DFT results

tetragonal ZnCu2Ca2O2S2 (I4/mmm, No. 139), -1.5% biaxial strain in the (100) plane
functional: SevenNet-l3i5+D3(BJ) (machine-learned potential)
volume per atom: 13.9 A^3/atom

cubic Ag7Ge (Fm-3m, No. 225), +0.5% biaxial strain in the (001) plane
functional: GFN1-xTB (tight binding)
volume per atom: 18.7 A^3/atom

VCrB4 (Pmma)
functional: HSE12s
remark: doubtful
volume per atom: 7.8 A^3/atom

cubic ZnPb3S4 (P-43m, No. 215)
functional: DFT-PBEsol
volume per atom: 30.1 A^3/atom

trigonal thallium(I) telluride (Tl2Te) (P-3m1, No. 164)
functional: DFT-HSE06
volume per atom: 37.7 A^3/atom
measured: Tl2Te (C2/c): volume = 32.68 Å³/atom (293 K, diffraction)

monoclinic GaPdCa (P2_1/c, No. 14)
functional: DFT-HSE06
volume per atom: 21.1 A^3/atom

cubic Ni3SrO4 (Pm-3n, No. 223)
functional: DFT-PBEsol
volume per atom: 10.5 A^3/atom

zinc-blende cadmium sulfide
functional: Stillinger-Weber (force field)
volume per atom: 24.8 A^3/atom
measured: volume = 24.81 Å³/atom (diffraction)

MoW3Te8 (Imm2), +2% biaxial strain in the (010) plane
functional: rev-vdW-DF2
volume per atom: 26.2 A^3/atom

triclinic C2H2BClF3N (P-1, No. 2), at 1.5 GPa
functional: rVV10
volume per atom: 11.3 A^3/atom
measured: C2H2BClF3N (P-1) at ambient pressure: volume = 12.98 Å³/atom (173 K, diffraction)

monoclinic YbLaH2O4 (Pm, No. 6), -1.6% biaxial strain in the (100) plane
functional: DFT-r2SCAN
volume per atom: 11.5 A^3/atom

Bi2Se3 (C2/m)
functional: SevenNet-0+D3(BJ) (machine-learned potential)
volume per atom: 27.1 A^3/atom
measured: Bi2Se3 (R-3m): volume = 28.38 Å³/atom (diffraction)

orthorhombic Pt4Ti2HfSb4 (Fmm2, No. 42)
functional: PET-OMat-S (machine-learned potential)
volume per atom: 22.3 A^3/atom

monoclinic Pd4Fe3 (C2/m, No. 12)
functional: DFT-r2SCAN
volume per atom: 13.9 A^3/atom

cubic CoFe3N4 (P-43m, No. 215), +1% biaxial strain in the (001) plane
functional: PET-OMat-S (machine-learned potential)
volume per atom: 9.5 A^3/atom

trigonal W3TaS7Te (P3m1, No. 156)
functional: rev-vdW-DF2
volume per atom: 19.1 A^3/atom

tetragonal TiGeO4 (I-4, No. 82)
functional: DFT-PBEsol
volume per atom: 20.7 A^3/atom

tetragonal Co2CaAs2 (I4/mmm, No. 139)
functional: SevenNet-l3i5 (machine-learned potential)
volume per atom: 16.7 A^3/atom

Li2MgF4 (Cmmm)
functional: SCAN+rVV10
volume per atom: 9.7 A^3/atom

orthorhombic Ga2InPd2RuMg3 (Amm2, No. 38)
functional: DFT-PBEsol
volume per atom: 16.7 A^3/atom

orthorhombic ZnNa2Br4 (Cmmm, No. 65), -1% biaxial strain in the (001) plane
functional: DFT-PBEsol
volume per atom: 27.4 A^3/atom
measured: unstrained ZnNa2Br4 (Pnma): volume = 29.81 Å³/atom (diffraction)

hexagonal VHf6Sb2 (P-62m, No. 189), at 1.5 GPa
functional: DFT-PBEsol
volume per atom: 20.3 A^3/atom

Cu2V2Se3S3 (Pm), +0.75% uniaxial strain along [001]
functional: r2SCAN+D3(BJ)
volume per atom: 17.8 A^3/atom

tetragonal IrTi2Ge2 (P4/mbm, No. 127)
functional: MACE-MPA-0 (machine-learned potential)
volume per atom: 15.4 A^3/atom

orthorhombic W2ZrNbC4 (Imma, No. 74), Imma order with 46% unlike pairs
functional: DFT-PBEsol
volume per atom: 10.9 A^3/atom

rhombohedral Ti2WZr2C5 (R3m, No. 160)
functional: DFT-r2SCAN
volume per atom: 11.3 A^3/atom

triclinic C3H5NSe2 (P-1, No. 2)
functional: r2SCAN+D3(BJ)
volume per atom: 12.8 A^3/atom

cubic GaMn2Re (Fm-3m, No. 225)
functional: DFT-PBEsol
volume per atom: 12.1 A^3/atom

triclinic C8H9NSe (P-1, No. 2), at 1 GPa
functional: r2SCAN+D3(BJ)
volume per atom: 9.5 A^3/atom

Ga5Al3N5As3 (Pm)
functional: PET-OMat-S (machine-learned potential)
volume per atom: 15.8 A^3/atom

Ga3Al5PAs7 (R3m)
functional: MACE-MPA-0 (machine-learned potential)
volume per atom: 23.1 A^3/atom

Y3RuSn3Ge2 (P-62m)
functional: PET-OMat-S (machine-learned potential)
volume per atom: 22.7 A^3/atom